DFT results

V₅RuGe₂ [P-4m2], -1.6% uniaxial strain along [100]
functional: r2SCAN+SOC
theoretical band gap: 0.0 eV

Tl₂LiMnH₆ [P-3m1], at 4 GPa
functional: HSE12s
remark: doubtful
theoretical band gap: 0.8 eV

Cd₄OS₃ [Pmn2₁], +3% uniaxial strain along [100]
functional: PBEsol+D3
theoretical band gap: 0.7 eV

Hf₂ZrSn₂Se₁₀ [P-3m1]
functional: HSE06+D3(BJ)
theoretical band gap: 1.1 eV

MnGeF₆ [P-1]
functional: PBEsol+DMFT
theoretical band gap: 4.9 eV

Mg₃N₂ [P-3m1], +3% biaxial strain in the (11-20) plane
functional: DFT (PBEsol)
theoretical band gap: 1.4 eV
lab value: unstrained Mg3N2 (Ia-3): band gap = 2.8 eV

Y₅O₇ [C2/m], +3% uniaxial strain along [010]
functional: WC
theoretical band gap: 0.0 eV

YZrPt₂ [P4/mmm]
functional: SCAN+rVV10
theoretical band gap: 0.0 eV